Computed values

According to AM05, AgHfGe [#189] (2 GPa) has an electronic density of states near the Fermi level (within about 0.2 eV) of 0.618 states/eV per atom.

At the DFT (PBE) level, FeAl<sub>3</sub>La<sub>4</sub>O<sub>12</sub> [#229] (remark: doubtful) shows a cell volume per atom of 11 Å³ per atom.

At the DFT-LDA level, NbLiO<sub>3</sub> [#33] shows a computed minimum direct band gap of 3.123 eV. Experimentally, NbLiO3 (R3c) has a smallest direct gap of 4.12 eV (optical absorption).

According to DFT (PBEsol), zinc blende CdTe has a bulk elastic modulus of 41 GPa. Experiment gives CdTe (F-43m) a bulk modulus of 42.4 GPa.

At the DFT-LDA level, SrLi<sub>2</sub>GeS<sub>4</sub> [#121] (+1.6% biaxial strain parallel to (001), zero out-of-plane strain) shows a hole effective mass (harmonic mean over directions) of 0.720 mₑ, an E<sub>strain</sub> of 3.613 meV/atom and a mean in-plane stress (negative in compression) of 1.895 GPa.

According to DFT-LDA, WTiGe<sub>2</sub>Si<sub>2</sub> [#5] has a computed band gap E<sub>g</sub> of 0.0 eV.

According to DFT-LDA, Mg3Al2N4 [C2/c] (+3% biaxial strain in the (100) plane) has a computed minimum direct band gap of 2.478 eV.

At the vdW-DF-cx level, PtVS<sub>2</sub>Se<sub>2</sub> [#164] ((0001)-plane biaxial strain: +1.6%) shows an electronic density of states near the Fermi level (within about 0.4 eV) of 0.488 states/eV per atom, a near-E<sub>F</sub> spin polarization of 73.14 % and a largest local magnetic moment (spin contribution) of 1.359 μ_B.

According to PBE+D3(BJ), ordered In<sub>0.5</sub>Ga<sub>0.5</sub>S [#160] (remark: without LO-TO splitting) has a top zone-centre optical mode of 323 1/cm.

According to PBE+D3, InGaTe3 [P63/mmc] has a cell volume per atom of 33 Å³ per atom.

At the DFT (PBEsol) level, GaNi<sub>2</sub>La<sub>2</sub>As [#44] ((001)-plane biaxial strain: +1%) shows an electronic density of states near the Fermi level (within about 0.2 eV) of 0.640 states/eV per atom, an E<sub>strain</sub> of 1.105 meV/atom and a mean in-plane stress (negative in compression) of 1.007 GPa.

At the PET-OMat-S (machine-learned potential) level, tetragonal K3ZnCl5 [I4/mcm] (remark: without LO-TO splitting) shows a top zone-centre optical mode of 297 1/cm.